{"compound": "InRuO4", "space_group": "P2/c", "system": "temperature: 1600", "method": "PET-OMat", "maximum minus minimum axial CTE (300–1600 K, uMLIP MD) [10⁻⁶/K]": 17.1}
{"compound": "Gd-Os compound Gd2Os", "space_group": "Pnma", "method": "r²SCAN+rVV10", "volumetric mass density [g/cm³]": 11.69, "decomposition energy ΔE_d (compound minus competing phases) [meV atom⁻¹]": 60, "cohesive energy of the solid [eV per atom]": 5.84, "electronic DOS g(E_F) [per eV per atom]": 0.70}
{"compound": "CaAl12", "space_group": "I4/mmm", "system": "(110) surface", "method": "r2SCAN", "surface energy [J m-2]": 0.91}
{"compound": "PtGeSe", "space_group": "Pca21", "method": "HSE06", "calculated VBM–CBM gap [eV]": 0.90}
{"compound": "zinc aluminum molybdenum oxide Zn8Al15MoO32", "space_group": "R-3m", "method": "r²SCANh", "remark": "the magnetic order is undecided", "total magnetic moment per atom [μB per atom]": 0.05}
{"compound": "bismuth niobium oxide BiNbO4", "space_group": "Cmc21", "system": "point defect V_Nb^0, Nb-rich regime", "method": "r2SCAN", "formation enthalpy [eV]": 13.18}
{"compound": "Y2(CN2)3", "space_group": "R-3c", "system": "(01-12)-oriented surface", "method": "r2SCAN", "E_vac − E_VBM [eV]": 6.18}
{"compound": "ordered Mg0.25Cd0.75Te", "space_group": "Amm2", "method": "r²SCAN+rVV10", "volumetric mass density [g/cm³]": 5.25, "decomposition energy ΔE_d (compound minus competing phases) [meV atom⁻¹]": 1, "cohesive energy of the solid [eV per atom]": 2.61}
{"compound": "Zn2GeSiN4", "space_group": "P21", "system": "(101) surface", "method": "r2SCAN", "remark": "may be polar", "surface energy [J m-2]": 2.07}
{"compound": "copper magnesium tin telluride Cu2MgSnTe4", "space_group": "I-42m", "system": "(001)-oriented surface", "method": "r2SCAN", "E_vac − E_VBM [eV]": 4.93}
{"compound": "TbPtSn", "space_group": "P-62m", "method": "r2SCAN", "modulus of elasticity in shear [GPa]": 59, "Young's modulus E [GPa]": 153}
{"compound": "V", "space_group": "C2/m", "system": "spin-restricted", "method": "r2SCAN", "volume per atom [Å3/atom]": 38.7, "measured": "V (Im-3m): volume = 13.94 Å³/atom (diffraction)"}